HSE06@PBE run on ZrO₂ (Pca2₁) finished: calculated electronic band gap = 5.89 eV [measured: ZrO2 (P21/c): band gap = 5.5 eV]
r2SCAN0 run on ordered Hf₀.₅Zr₀.₅O₂ (P-4m2) finished: calculated electronic band gap = 7.07 eV
revTPSS run on Au₃Ga₃Bi₂ (Pmm2), fixed Au₃Ga₃Sb₂ cell finished: calculated electronic band gap = 0.00 eV
LAK run on double perovskite Ba₂NaReO₆ finished: calculated electronic band gap = 2.30 eV
HSE06@PBE run on SnSSe, nanosheet, both in-plane lattice constants changed by +2.4% finished: calculated electronic band gap = 1.80 eV
GW (G₀W₀@PBEsol) run on ZnTe, +3% biaxial (001) strain at constant perpendicular cell length finished: calculated electronic band gap = 1.82 eV [measured: unstrained ZnTe (zinc blende, F-43m): band gap = 2.25 eV]
DFT (LDA) run on CdSnO₂ (Cmc2₁), fixed PbSnO₂ cell (remark: doubtful: the gap is so narrow that the bands may be crossed or inverted) finished: calculated electronic band gap = 0.06 eV
rev-vdW-DF2 run on ordered Ga₀.₇₅Al₀.₂₅As (I-42m), +3% axial strain along [100] at fixed cross-section finished: calculated electronic band gap = 0.39 eV [measured: Ga0.75Al0.25As (alloy, F-43m): band gap = 1.81 eV (film, 300 K, direct, reflectivity)]
DFT-PBEsol run on Ca₂AsCl (P3m1), under biaxial strain of -1.5% in the (0001) plane finished: calculated electronic band gap = 1.59 eV
GW (G₀W₀@PBE) run on LaCuOSe (P4/nmm) finished: calculated electronic band gap = 2.28 eV [measured: band gap = 2.8 eV (powder, diffuse reflectance absorption edge)]
DFT-HSE06 run on ordered Si₀.₅Sn₀.₅ (P3m1) finished: calculated electronic band gap = 0.80 eV
DFT (LDA) run on BaSnP₂O₈ (C2/m), uniaxial [001] strain of +1.6% finished: calculated electronic band gap = 3.86 eV [measured: unstrained BaSnP2O8 (C2/m): optical gap = 3.65 eV (UV absorption edge, UV-Vis absorption)]